Computed values

formula & symmetry & case & theory & longitudinal wave speed c$_L$ in a polycrystal [km s⁻¹] & polycrystalline transverse sound velocity [km s⁻¹] & Debye temperature (elastic) [K] & experiment \\
\hline
rock salt niobium(III) nitride & - & - & PET-MAD-S 1.6 (machine-learned potential) & 6.519 & 3.009 & 456.7 & Debye temperature 363 K (calorimetric, heat capacity); NbN (hexagonal epsilon-NbN, P63/mmc): longitudinal speed of sound 8.77 km/s (ceramic, 300 K, ultrasonic interferometry), transverse speed of sound 4.91 km/s (ceramic, 300 K, ultrasonic interferometry) \\
MnPt$_3$ & Pm-3m & keeping the MnNi$_3$ lattice & PET-OMat-S (machine-learned potential) & 7.263 & 3.474 & 519.1 & - \\
CdSc$_2$O$_4$ & Fd-3m & - & SevenNet-0 (machine-learned potential) & 6.557 & 3.300 & 463.6 & - \\
SnGe$_2$C$_3$ & Imm2 & - & DFT-PBEsol & 7.237 & 4.432 & 617.4 & - \\